DFT results

MoSSe (P63mc), +2.4% biaxial strain in the (0001) plane, other dimensions held; MACE-MPA-0+D3(BJ) (machine-learned potential) (remark: without LO-TO splitting); highest Γ-point phonon frequency 413 cm^-1; vs experiment: MoSSe (P3m1): highest zone-centre phonon 442 cm⁻¹ (film, 1 layer, 10 K, Raman)
WTi3Si4 (Pmm2, #25), -1% biaxial strain in the (010) plane; PET-OMAD-S (machine-learned potential); atomic volume 14.2 A^3/atom
LiScZn4Ge4 (P4mm, #99), on the lattice of LiLaZn4Ge4; r2SCAN; N(E) within ~0.2 eV of EF 0.222 states/eV per atom
CuInCl4 (P2/m, #10), at 2 GPa; PBE+D3(BJ); atomic volume 21.1 A^3/atom
LiAlS2 (lithium aluminum disulfide) (P3m1, #156); PBEsol; static k value 8.2
WMoO6 (Cmcm), Cmcm order with 67% unlike pairs; PBE; formation energy from the elements -2.05 eV atom⁻¹
MnFePt6 (P4/mmm); PBE; magnetic moment per atom 1.11 Bohr magnetons per atom
ordered Mg0.2Cd0.8Te (Imm2, #44), +3.6% biaxial strain in the (010) plane, other dimensions held; MACE-MPA-0 (machine-learned potential); strain energy 21.32 meV atom⁻¹; half-trace of the in-plane stress tensor (compression negative) 2.475 GPa
Sn3Ge2SiN8 (C2/m, #12), +1% uniaxial strain along [001]; PBEsol; electron effective mass m* 0.15 m_e
NbSi5C5Sn (Pm); PBEsol; ⟨d⟩ from the Nb site to its 4 NNs 2.346 Å
beta-trisilicon tetranitride; PBEsol; mh* (harmonic average over directions) 1.013 m_e
SrPbTi2O6 (P4/mmm, #123), -0.75% biaxial strain in the (001) plane; r2SCAN; a-axis length 3.896 Å; c-axis length 7.900 Å; crystal density 6.737 g/cm^3; mean NN distance 2.114 Å; shortest bond length from Sr to its first coordination sphere 2.747 Å; longest Sr–neighbour distance in the first coordination sphere 2.755 Å